Calculated properties

Within MGGAC, Ge2N2O in Cmc21, orthorhombic is found to have a calculated smallest direct gap of 4.057 eV.
ordered Mg0.25Cd0.75S in P3m1, trigonal (ε_[0001] = +3%, uniaxial) was studied in DFT-LDA, where its calculated smallest direct gap equals 1.263 eV.
wurtzite MgSe in P63mc (+2.4% biaxial strain in the (11-20) plane) was studied in mBJ, where its calculated smallest direct gap equals 3.833 eV. In the lab, unstrained MgSe (zincblende, F-43m) shows a band gap of 4.0 eV.
Within HSE06 hybrid DFT, scandium orthotantalate (ScTaO4) in I41md, tetragonal is found to have a calculated smallest direct gap of 5.123 eV.
Within HSEsol, ordered In0.5Ga0.5S0.25Te0.75 in P3m1, trigonal is found to have a calculated smallest direct gap of 0.573 eV.
Within HSE06 hybrid DFT, ordered Cs0.5Rb0.5LiTe in P4mm, tetragonal is found to have a calculated smallest direct gap of 3.046 eV.
Within HSE06 hybrid DFT, Ag2CdSnSe4 in I-42m, tetragonal is found to have a calculated smallest direct gap of 0.715 eV.
Within HISS+SOC, Au2Bi2O2SSe in P4mm, tetragonal (using the Ag2Bi2O2SSe cell parameters) is found to have a calculated smallest direct gap of 1.203 eV.
Within rVV10, Ge2P2Te5 in P-3m1, trigonal is found to have a calculated smallest direct gap of 0.242 eV.
Within PBEsol+U, ordered Cd0.6Zn0.4S0.8Te0.2 in R3m, rhombohedral is found to have a calculated smallest direct gap of 0.346 eV.
metacinnabar (mercury(II) sulfide) was studied in HSE06 hybrid DFT, where its calculated smallest direct gap equals 0.217 eV. Experimentally, HgS (F-43m) has an optical gap of 0.54 eV (film, absorption edge from transmission and reflection).
Within DFT (PBEsol), Li2SrGeS4 in I-42m, tetragonal is found to have a calculated smallest direct gap of 1.966 eV. Measurements on it find a band gap of 3.75 eV (tetragonal).
PbSi4C5 in I-4m2, tetragonal was studied in optB88-vdW, where its calculated smallest direct gap equals 1.281 eV.
AgAlTe2 in P-4m2 (on the lattice of AgGaTe2) was studied in r2SCAN meta-GGA, where its calculated smallest direct gap equals 1.040 eV. When unstrained AgAlTe2 (chalcopyrite, I-42d) is measured, the band gap is 2.35 eV.
MgCd2WO6 in R3, rhombohedral (pressurized to 10 GPa) was studied in OFR2, where its calculated smallest direct gap equals 2.695 eV.
Within DD-PBE0, ordered LiMg0.5Hg0.5F3 in R3, rhombohedral is found to have a calculated smallest direct gap of 7.822 eV.